First-principles data

Within LDA, B2 RhAl (space group Pm-3m) (remark: without LO-TO splitting) is found to have a highest phonon wavenumber at q = 0 (without LO–TO splitting) of 292 1/cm.
Within PBE, BaHg (space group Pm-3m) ((001) biaxial strain, ε_∥ = +2%, ε_⊥ = 0) (remark: without LO-TO splitting) is found to have a highest phonon wavenumber at q = 0 (without LO–TO splitting) of 61 1/cm.
rocksalt zirconium mononitride (space group Fm-3m) ((001) biaxial strain, ε_∥ = +3%, ε_⊥ = 0) was studied in PBE (remark: without LO-TO splitting), where its highest phonon wavenumber at q = 0 (without LO–TO splitting) equals 465 1/cm.
Within PET-MAD-S 1.6 (machine-learned potential), HfZrVN3 (space group P3m1) (remark: without LO-TO splitting) is found to have a highest phonon wavenumber at q = 0 (without LO–TO splitting) of 579 1/cm.
Within r2SCAN, Pb₃S₂Se (space group P-3m1) (remark: without LO-TO splitting) is found to have a highest phonon wavenumber at q = 0 (without LO–TO splitting) of 231 1/cm.
SnGeSi₁₄ (space group P-42m) was studied in PET-OMAD-S (machine-learned potential) (remark: without LO-TO splitting), where its highest phonon wavenumber at q = 0 (without LO–TO splitting) equals 487 1/cm.
Within PBEsol, GeSi5 (space group Imm2) (+2% uniaxial strain along [001]) (remark: without LO-TO splitting) is found to have a highest phonon wavenumber at q = 0 (without LO–TO splitting) of 494 1/cm.
Experimentally, ScN (Fm-3m) has a highest zone-centre phonon of 340.7 cm⁻¹ (film, spectroscopic ellipsometry). Within PBEsol, rocksalt scandium mononitride (space group Fm-3m) (remark: without LO-TO splitting) is found to have a highest phonon wavenumber at q = 0 (without LO–TO splitting) of 305 1/cm.